PBE predicts that Ba3GeS5 [Pnma] has an E_f of -1.6 eV atom⁻¹.

MS2 gives LiCrGe2O6 pyroxene an E_f of -2.0 eV atom⁻¹.

AM05 predicts that C15 GdFe2 [Fd-3m] has an E_f of 0.0 eV atom⁻¹. In experiments on it, the formation enthalpy is -34.79 kJ/mol (298 K, solution calorimetry in molten Al).

revPBE gives EuCd2P2 [P-3m1] an E_f of -0.6 eV atom⁻¹.

HSE06+D3 gives h-YInO3 an E_f of -2.8 eV atom⁻¹.

MS2 gives K2WO4 [C2/m] an E_f of -2.2 eV atom⁻¹. When it is measured, the formation enthalpy is -1581 kJ/mol.

B3LYP gives LaTi2Al20 [Fd-3m] an E_f of -0.3 eV atom⁻¹.

B3LYP predicts that TbVO4 [I41/amd] has an E_f of -3.3 eV atom⁻¹.

HSE06 predicts that Dy4GaSbS9 [Aea2] has an E_f of -1.7 eV atom⁻¹.

r2SCAN+rVV10 gives K3Cu3Th2S7 [Cmcm] an E_f of -1.5 eV atom⁻¹.

PBEsol predicts that Li2Mo2O5(SeO3)2 [Pmn21] has an E_f of -1.7 eV atom⁻¹.

revPBE+D3 gives brown phase BaNd2CuO5 an E_f of -2.6 eV atom⁻¹.

vdW-DF2 gives GdAgGe [P-62m] an E_f of -0.5 eV atom⁻¹.

optB88-vdW gives sperrylite (PtAs2) an E_f of -0.5 eV atom⁻¹. When it is measured, the formation enthalpy is -175.7 kJ/mol, or -0.6071 eV/atom (powder, 298 K, torsion effusion decomposition pressures).

HSE06+D3 predicts that wakefieldite (CeVO4) has an E_f of -3.1 eV atom⁻¹.

PBEsol predicts that zircon-type YbVO4 has an E_f of -2.8 eV atom⁻¹.

RPBE predicts that SiP2O7 [Pa-3] has an E_f of -2.1 eV atom⁻¹.

r2SCAN+D3 predicts that Ho-211 (BaHo2CuO5) has an E_f of -3.1 eV atom⁻¹.

PBE+U predicts that Sc3CrO6 [R-3] has an E_f of -3.5 eV atom⁻¹.

HSE06 predicts that tetragonal Nb5Ge3 has an E_f of -0.6 eV atom⁻¹.

HSEsol gives monoclinic Cu2GeS3 [Cc] an E_f of -0.5 eV atom⁻¹. Experimentally, it has a formation enthalpy of -226 kJ/mol (298 K, EMF).

HSE06 gives wurtzite ZnO an E_f of -1.5 eV atom⁻¹. Experiment gives it a formation enthalpy of -350 kJ/mol (wurtzite, 300 K).

PBE gives huntite-type GdFe3(BO3)4 an E_f of -2.1 eV atom⁻¹.

optB88-vdW gives Cr3C2 [Pnma] an E_f of -0.1 eV atom⁻¹. As measured, it has a formation enthalpy of -87.8 kJ/mol (orthorhombic, 298 K).